Crystal; Symmetry; Case; Theory; Remark; Result; lab value
IrO2; P42/mnm; at 2 GPa; DFT-PBEsol; -; dilatation ΔV/V -0.670 %; -
PtCoB2; P21/m; on the lattice of FeCoB2; DFT-PBE; -; "avg. NN distance r_NN 1.941 Å; ⟨d⟩ from the Pt site to its 7 NNs 2.154 Å"; -
ordered In0.5Ga0.5Sb; P3m1, #156; -; DFT (LDA); -; heat of formation -0.08 eV per atom; -
Sr2NbTiO6; P4/mmm, #123; -; DFT-PBE; -; "lattice parameter along the a axis 4.007 Å; c 8.004 Å; mass density 5.324 g/cm³; avg. NN distance r_NN 2.147 Å; minimum first-shell coordination distance d_min of Sr 2.743 Å; largest Sr–ligand distance in the first coordination shell 2.923 Å"; -
ScBN2; P4/mmm, #123; -; DFT-PBE; doubtful; mean density of states in a window of roughly ±0.2 eV centred on E_F 0.173 states/eV per atom; -
SrCaSn2O6; P4/mmm, #123; -; SevenNet-l3i5+D3(BJ) (machine-learned potential); -; lowest zone-centre optic mode frequency (negative when imaginary) -206.9 cm^-1; -
GaCl3; -; sheet; DFT (LDA); doubtful; direction-averaged hole mass m_h (harmonic mean) 0.879 m₀; -
anti-Ruddlesden-Popper Ca4Sb2O; I4/mmm; +0.8% biaxial strain in the (001) plane; HSE06@PBE; -; calculated minimum direct band gap 2.033 eV; -
ScZnAlC2; P-4m2, #115; -; DFT-PBEsol; -; cell volume per atom 13.2 Å^3/atom; -
Mo3InS3; P63/m, #176; -; DFT (r2SCAN); -; lowest zone-centre optic mode frequency (negative when imaginary) -101.8 cm^-1; -
Cd3SSeTe; P3m1, #156; -2% biaxial strain in the (11-20) plane; Stillinger-Weber (force field); -; "ΔE vs. the undeformed cell 7.270 meV per atom; mean in-plane stress σ_∥ (positive = tensile) -2.088 GPa"; -
Ti2TaMoSi4; Pmm2; -; PET-OMat-S (machine-learned potential); -; "modulus of rigidity (Hill average) 63.38 GPa; VRH-averaged elastic modulus E 167.7 GPa; Poisson's ratio ν_H in the Hill approximation 0.323; polycrystalline longitudinal sound velocity 6.026 km/s; polycrystalline transverse sound velocity 3.080 km/s; Debye characteristic temperature from elastic data 415.9 K"; -
W2MoS9; Cmmm, #65; at 1 GPa; DFT-PBEsol; -; cell volume per atom 26.9 Å^3/atom; -
Ca4SbNbS8; C2/m; -; DFT (r2SCAN); -; cell volume per atom 24.5 Å^3/atom; -
cubic BaTiO3; Pm-3m, #221; started as Pm-3m; DFT (LDA); -; cell volume per atom 12.2 Å^3/atom; volume 13.14 Å³/atom (298 K, diffraction)
NaHgP; P63mc, #186; -; DFT (r2SCAN); without LO-TO splitting; highest-frequency Γ mode without LO–TO splitting 219 cm^-1; -